[PBEsol] orthorhombic TiLa₂O₅, +2% (010) biaxial strain, out-of-plane dimension fixed: calculated Eg (direct) = 3.543 eV
[HSE06@PBE] MgGeO3 (R32), -1.6% biaxial strain in the (11-20) plane: calculated Eg (direct) = 5.118 eV [experiment: unstrained MgGeO3 (Pbca): optical gap = 5.68 eV (polycrystal, 295 K, diffuse reflectance)]
[HSE06] litharge (lead monoxide), -1.5% (001) biaxial strain, out-of-plane dimension fixed: calculated Eg (direct) = 3.129 eV [experiment: unstrained PbO (P4/nmm): smallest direct gap = 2.84 eV (300 K, optical absorption)]
[r2SCAN+rVV10] MoW₂O₉ (Cmmm, orthorhombic): calculated Eg (direct) = 1.339 eV
[HSE06@PBE] SnSi₃CGe₃ (Cm, monoclinic), -2.25% (001) biaxial strain, out-of-plane dimension fixed: calculated Eg (direct) = 0.610 eV
[HSE03] SnSiO4 (P321): calculated Eg (direct) = 3.826 eV
[HSE06@PBE] MgPbS₂ (R3m, rhombohedral), under an applied pressure of 6 GPa: calculated Eg (direct) = 2.130 eV
[PBE] Bi2Te3, sheet: calculated Eg (direct) = 1.240 eV
[HSE06] Sn₃S₄Se₂ (P-3m1, trigonal): calculated Eg (direct) = 1.661 eV
[PBEsol+D3] BeCl2 (P-3m1): calculated Eg (direct) = 6.154 eV
[HSEsol] TiZr₂Pb₃O₉ (Cm, monoclinic), uniaxial strain ε = +2.25% along [001]: calculated Eg (direct) = 4.167 eV
[HSE06@PBE] WSnO₅ (Pm, monoclinic), -1.5% (001) biaxial strain: calculated Eg (direct) = 2.856 eV
[r2SCAN] PZT 50/50 (Pmm2, orthorhombic), +1.5% (010) biaxial strain: calculated Eg (direct) = 2.691 eV
[PBEsol] rutile (titania): calculated Eg (direct) = 1.831 eV [experiment: smallest direct gap = 3.2 eV (rutile)]
[HSE06] GaIn₂ScN₄ (Cm, monoclinic), -1% (001) biaxial strain: calculated Eg (direct) = 2.107 eV
[LDA] 3C-silicon carbide: calculated Eg (direct) = 4.526 eV [experiment: smallest direct gap = 6.0 eV (cubic, 300 K)]